{"formula": "gallium yttrium nitride (GaY3N4)", "sg": "C2/m, monoclinic", "xc": "TPSSh", "calculated smallest valence-to-conduction band gap at the same k-point [eV]": 1.976}
{"formula": "CaSc2O4", "sg": "Pnma", "case": "+3% uniaxial strain along [010]", "xc": "DFT-PBEsol", "atomic volume [Å3/atom]": 11.7, "experiment": "unstrained CaSc2O4 (Pnma): volume = 11.80 Å³/atom (diffraction)"}